First-principles data

At the DFT (PBEsol) level, zinc-blende GeC (-1.5% biaxial strain in the (110) plane) shows a theoretical E$_{g}$ (direct) of 3.552 eV.
According to HSEsol, a sheet of MnPS3 (+1.5% biaxial strain in its plane) has a highest spin moment of any atom of 4.512 μB.
At the SevenNet-0 (machine-learned potential) level, NaLaHf$_{2}$O$_{6}$ (P4/mmm, no. 123) shows a formation energy of -3.29 eV atom⁻¹.
At the PBE+D3(BJ) level, body-centered tetragonal In shows a mean atomic volume of 26.3 Å3/atom. When it is measured, the volume is 26.14 Å³/atom (diffraction).
According to MACE-MPA-0 (machine-learned potential), Ta$_{2}$O$_{5}$ (Cmmm, no. 65) has an E − E(Pbam) of -75.55 meV/atom.
At the MACE-MPA-0 (machine-learned potential) level, CdHgSeTe (P3m1, no. 156) (remark: without LO-TO splitting) shows a highest Γ-point phonon frequency of 139 cm-1.
According to PET-OMat-S (machine-learned potential), ScTaFe$_{4}$ (P6$_{3}$mc, no. 186) has a lowest zone-centre optic mode frequency (negative when imaginary) of 78.65 cm-1.
According to DFT (PBEsol), Ag2PbAsI (P3m1) (+1.5% biaxial strain in the (0001) plane) (remark: without LO-TO splitting) has a highest Γ-point phonon frequency of 193 cm-1.
At the GFN1-xTB (tight binding) level, GeSi$_{5}$ (C2/m, no. 12) (-3% uniaxial strain along [010]) (remark: doubtful: so small a gap may close between the k-points) shows a theoretical energy band gap of 0.05 eV.
According to r2SCAN+D3(BJ), LiAgIn$_{2}$Se$_{4}$ (I$\bar{4}$, no. 82) has a mean atomic volume of 26.7 Å3/atom.
According to DFT (r2SCAN), Al2Sn2O7 (C2/m) has a density of 4.757 g/cm^3, a mean distance to the closest neighbouring atom of 1.809 Å, a b-axis lattice constant of 8.016 Å, a lattice parameter c of 5.358 Å, an interaxial angle β in the conventional cell of 112.5 ° and an average distance from the Sn site to its 7 nearest neighbors of 2.349 Å.
At the PET-OMat-S (machine-learned potential) level, Sc$_{4}$GaN$_{5}$ (C2/m, no. 12) (-1% biaxial strain in the (100) plane) shows a mean atomic volume of 11.1 Å3/atom.
At the PET-OMAD-S (machine-learned potential) level, In$_{4}$GaNAs$_{4}$ (I$\bar{4}$m2, no. 119) shows a K$_{0}$ of 66 GPa.
According to DFT (PBE), Ga$_{2}$NP (P3m1, no. 156) (-1.5% uniaxial strain along [11-20]) has a total energy per atom referenced to zero strain of 1.677 meV/atom and a σ$_{uniaxial}$ (tensile > 0) of -2.300 GPa.
At the DFT (PBE) level, Ba2NbSnO6 (Pmm2) shows a density of 6.449 g/cm^3, a mean distance to the closest neighbouring atom of 2.205 Å, an a-axis lattice constant of 4.195 Å, a b-axis lattice constant of 8.467 Å, a lattice parameter c of 4.221 Å and an average distance from the Nb site to its 5 nearest neighbors of 2.021 Å.
At the MEAM (force field) level, NiTi (I4/mmm, no. 139) (remark: doubtful: it relaxed to a cell whose proportions differ from the given one's by over 8%) shows a mean atomic volume of 13.5 Å3/atom. Measurements on NiTi (P21/m) find a volume of 13.70 Å³/atom (diffraction).
At the DFT (PBEsol) level, PbLaNi$_{2}$S$_{6}$ (Fm$\bar{3}$m, no. 225) shows a density of states within about 0.2 eV of the Fermi energy of 0.664 states/eV per atom.
At the HSE03 level, monoclinic ZrO$_{2}$ shows a theoretical E$_{g}$ (direct) of 5.011 eV. In experiments on it, the smallest direct gap is 5.3 eV (monoclinic, electron energy loss spectroscopy).
According to PET-OMat-S (machine-learned potential), Sr$_{3}$SiSe (P3m1, no. 156) (at 4 GPa) (remark: without LO-TO splitting) has a highest Γ-point phonon frequency of 309 cm-1.
At the DFT (PBEsol) level, full-Heusler VFe$_{2}$Al (-1.5% uniaxial strain along [001]) shows a total energy per atom referenced to zero strain of 3.103 meV/atom and a σ$_{uniaxial}$ (tensile > 0) of -5.972 GPa.
At the MACE-MPA-0 (machine-learned potential) level, TaZrGe₂ (P4/mmm) shows an elastic stiffness coefficient c$_{44}$ of 31.24 GPa, a Poisson's ratio (Hill) of 0.300, a speed of sound (longitudinal, polycrystalline) of 4.866 km s⁻¹, an aggregate shear-wave velocity V$_{S}$ of 2.599 km s⁻¹ and a θ$_{D}$ from the mean sound velocity of 324.5 K.
According to DFT (PBEsol), SnHfO$_{4}$ (Cmmm, no. 65) (remark: doubtful) has a mean atomic volume of 12.3 Å3/atom.
At the revTPSS level, WAl$_{2}$ (P6$_{2}$22, no. 180) (on the lattice of WSi2) shows a density of states within about 0.2 eV of the Fermi energy of 0.595 states/eV per atom.
According to DFT (r2SCAN), cubic PbZrO$_{3}$ (Pm$\bar{3}$m, no. 221) (remark: doubtful) has a m$_{h}$* (harmonic average over directions) of 1.587 m_0.
According to rev-vdW-DF2, ZrW$_{2}$N$_{3}$ (P$\bar{3}$m1, no. 164) has a density of states within about 0.2 eV of the Fermi energy of 0.465 states/eV per atom.
According to DFT (LDA), CdZnS$_{2}$ (P3m1, no. 156) (-2.4% uniaxial strain along [0001]) has a theoretical energy band gap of 1.59 eV.
At the DFT (PBEsol) level, h-BaTiO$_{3}$ shows a theoretical E$_{g}$ (direct) of 1.718 eV. In experiments on BaTiO3 (tetragonal, P4mm), the smallest direct gap is 3.13 eV (single crystal, 298 K, from k^2 extrapolation, optical absorption edge).
According to PET-OMat-S+D3(BJ) (machine-learned potential), SnSi$_{7}$C$_{8}$ (R3m, no. 160) (-1% biaxial strain in the (0001) plane) has a total energy per atom referenced to zero strain of 3.732 meV/atom and an avg. in-plane stress (+ = tension) of -5.502 GPa.
At the MACE-MPA-0+D3(BJ) (machine-learned potential) level, monoclinic GaAlO$_{3}$ (C2/m, no. 12) shows a formation energy of -2.64 eV atom⁻¹.
At the DFT (PBEsol) level, MoPd2NiGe2 (P-4m2) (-0.8% biaxial strain in the (100) plane) shows an avg. in-plane stress (+ = tension) of -0.742 GPa.
At the SCAN level, Pb2ScTaO6 (P4/mmm) shows a theoretical energy band gap of 2.42 eV.
According to PET-OMAD-S (machine-learned potential), B$_{2}$Al$_{5}$As$_{5}$Sb$_{2}$ (R3m, no. 160) has a formation energy of -0.16 eV atom⁻¹.